formula; symmetry; case; functional; remark; result; lab value
Fe2 Ta1; Fd-3m, No. 227; -; EAM (force field); -; "VRH shear modulus G 93.23 GPa; E_Hill 245.6 GPa; elastic modulus C11 338.1 GPa; elastic modulus C12 167.2 GPa; elastic modulus C44 98.79 GPa; isotropic Poisson ratio (VRH) 0.317"; Fe2 Ta1 (P63/mmc): Young's modulus 282 GPa (nanoindentation)
Ge1 Sb2 Se1 Te3; -; freestanding sheet, +1.2% equibiaxial in-plane strain; RPBE; -; calculated minimum direct band gap 0.451 eV; -
β-cristobalite silica; I-42d, No. 122; +1% (001) biaxial strain; GW (G0W0 from PBE); -; calculated electronic band gap 8.80 eV; unstrained SiO2 (quartz, P3121): band gap 9.0 eV (approximate)
Al1 Cu2 In1 O4; C2/m, No. 12; ε_biax = +1% in the (001) plane, all other strains zero; DFT (PBEsol); -; "average nearest-neighbor distance 1.898 Å; shortest In–X distance (X in the first shell) 2.159 Å; longest center-to-vertex distance in the In coordination polyhedron 2.188 Å"; -
AuCu3-type YSn3; Pm-3m, No. 221; in the YPb3 lattice; DFT-LDA; -; frequency of the lowest Γ-point optical mode (negative values denote imaginary frequencies) 55.98 cm-1; -
NaCl-type cesium iodide; -; +3% (001) biaxial strain; r2SCAN meta-GGA; -; electron effective mass 0.37 mₑ; unstrained CsI (CsCl type, Pm-3m): electron mass 0.96 m_e (polaron mass)
Ga1 In2 Sb3; I-4m2, No. 119; -; PET-MAD-S 1.6 (machine-learned potential); without LO-TO splitting; highest-frequency Γ mode without LO–TO splitting 202 cm-1; -
Ag2 Co1 Cu1; P-6m2, No. 187; -; PET-OMat-S (machine-learned potential); -; frequency of the lowest Γ-point optical mode (negative values denote imaginary frequencies) 54.78 cm-1; -
Fe3CoPd3; I4mm; -; DFT (PBEsol); -; "N(E) within ~0.2 eV of E_F 0.789 states/eV per atom; spin polarisation near the Fermi level -57.53 %; maximum local spin moment 2.798 μ_B"; -
BST50; Pmm2, No. 25; -; rSCAN; doubtful: it includes the strain energy of another functional's geometry; ΔE vs. Imm2 order -3.060 meV per atom; -
ordered Sn0.125Si0.375Ge0.5; Amm2, No. 38; -3% (001) biaxial strain; DFT (PBE); -; "longest center-to-vertex distance in the Ge coordination polyhedron 2.581 Å; strain perpendicular to the (001) plane 2.156 %"; -
O6 Sr2 Ta1 Ti1; P4/mmm, No. 123; uniaxial strain ε = +3% along [100]; DFT (PBE); -; cell volume per atom 13.2 Å3/atom; -
Nb2O5; Cmmm; +1.6% uniaxial strain along [100], other dimensions held; PW91; -; calculated electronic band gap 1.46 eV; Nb2O5 (phase not stated): band gap 3.4 eV (n-type)
In6 Ir1 O8 Si2; Fm-3m, No. 225; -2.4% (001) biaxial strain; SevenNet-0 (machine-learned potential); -; "E(ε) − E(0) 5.000 meV per atom; direction-averaged in-plane stress σ_ip (positive for tension) -1.851 GPa"; -
ordered HgSe0.5Te0.5; P-4m2, No. 115; uniaxial strain ε = -3% along [001]; DFT (PBE); -; cell volume per atom 33.5 Å3/atom; -
ScAlN2; P3m1; +1.5% biaxial strain in the (0001) plane; DFT (PBE); -; cell volume per atom 12.7 Å3/atom; -
rock-salt indium phosphide; -; -; DFT (PBE); -; cell volume per atom 21.3 Å3/atom; InP (F-43m): volume 25.41 Å³/atom (diffraction)
cubic HfO2; Fm-3m; -; DFT-LDA; -; E_form -3.98 eV/atom; HfO2 (monoclinic, P21/c): formation enthalpy -3.9547 eV/atom (298 K)
ordered Hf0.5Ti0.5O2; P4/nbm, No. 125; geometry optimized from the Pban phase; DFT (PBEsol); -; cell volume per atom 10.3 Å3/atom; -
C2 La3 Sc3 Tl2; P-4m2, No. 115; -3% (001) biaxial strain; DFT (PBEsol); -; cell volume per atom 21.7 Å3/atom; -
Ag1 Br2 K1; P-3m1, No. 164; -; DFT-LDA; -; directional harmonic mean hole mass ⟨1/m_h*⟩⁻¹ 0.901 mₑ; -
B1 aluminum antimonide; -; -; PET-OMat-S (machine-learned potential); -; energy difference ΔE with respect to the zincblende phase 222.7 meV per atom; -
Al2 O6 Pb1 Zr1; P4/mmm, No. 123; -; PW91; -; E_form -2.71 eV/atom; -
ordered MoS0.5Se1.5; P3m1, No. 156; -; GFN1-xTB (tight binding); doubtful: it relaxed to a cell whose proportions differ from the given one's by over 8%; cell volume per atom 19.6 Å3/atom; -